DFT results

| formula | space group | system | theory | remark | result | experiment |
|---|---|---|---|---|---|---|
| C₆H₄F₈N₂O₆ | P1̄, triclinic | - | HSE06+D3(BJ) | - | volume 11.4 Å3/atom | volume = 11.69 Å³/atom (293 K, diffraction) |
| Bi2CN2O2 | P-3m1 | +2.4% biaxial strain in the (10-10) plane, other dimensions held | HSE06 | - | computed electronic band gap 2.84 eV | - |
| blue gold (In₂Au) | - | -0.75% [111] uniaxial strain | r2SCAN+SOC | - | DOS within ~0.2 eV of E_F 0.326 states/eV per atom; ⟨v_F⟩ 11.49 10⁵ m/s; energy difference ΔE with respect to the unstrained lattice 0.108 meV/atom; axial stress under uniaxial loading (tensile positive) -0.374 GPa | - |
| Sn₃ZnPt₄Ce₂ | P4̄m2, tetragonal | -2.25% (110) biaxial strain | r2SCAN | doubtful: the cells may be in different spin or electronic states, so their differences needn't come from the stated change | DOS within ~0.2 eV of E_F 1.810 states/eV per atom; spin polarization near E_F 71.13 %; maximum local spin moment 0.907 Bohr magnetons | - |
| zinc(II) sulfide (ZnS) | P3m1, trigonal | - | r2SCANh+SOC | - | volume 19.6 Å3/atom | ZnS (10-layer polytype, P63mc): volume = 19.76 Å³/atom (diffraction) |
| Hf2ZrS4Te2 | P-3m1 | - | HSE06 | - | DOS within ~0.2 eV of E_F 0.091 states/eV per atom | - |
| CsSmSe₂ | R3̄m, rhombohedral | - | PBEsol | - | volume 33.0 Å3/atom | - |
| V₂La₂Si₃ | C2/m, monoclinic | - | r2SCAN | - | E_form -0.34 eV per atom | - |
| PtWGe | Pnma, orthorhombic | - | PET-OMat-S (machine-learned potential) | - | lowest optical-branch frequency at the BZ center (negative for an imaginary mode) 53.98 cm^-1 | - |
| Na2AlH5 | P4/mmm | +2.4% biaxial strain in the (110) plane | r2SCAN | - | volume 12.2 Å3/atom | - |
| Ga₂ZnLu₉ | Cmmm, orthorhombic | - | SevenNet-0 (machine-learned potential) | doubtful: it relaxed to a cell whose proportions differ from the given one's by over 8% | E_form -0.24 eV per atom | - |
| CuRb₅As₂ | R3̄m, rhombohedral | in the Cs₅CuAs₂ lattice | HSE06 | - | ⟨d_NN⟩ 3.223 angstrom; avg. 1NN shell distance (Rb site) 4.043 angstrom | - |
| Al₆MnBa | P4/mmm, tetragonal | - | r2SCAN | - | single-crystal elastic constant C13 47.47 GPa; single-crystal elastic constant C33 112.3 GPa; single-crystal elastic constant C44 17.03 GPa; maximum local spin moment 3.356 Bohr magnetons; orbital part of the moment on the most strongly magnetic element 0.016 Bohr magnetons; Poisson's ratio (Hill) 0.329 | - |
| Rb2MgH4 | I4/mmm | on the lattice of Cs2MgH4 | MACE-MPA-0 (machine-learned potential) | - | single-crystal elastic constant C44 10.61 GPa; Poisson's ratio (Hill) 0.176; isotropic aggregate V_P 3.569 km s⁻¹; S-wave velocity of the polycrystalline material 2.237 km s⁻¹; Θ_D (elastic) 272.8 K | - |
| PbGeSi3 | C2/m | - | revTPSS | - | DOS within ~0.2 eV of E_F 0.056 states/eV per atom | - |
| NbMo | Cmmm | - | PET-OMAD-S (machine-learned potential) | - | volume 16.3 Å3/atom | - |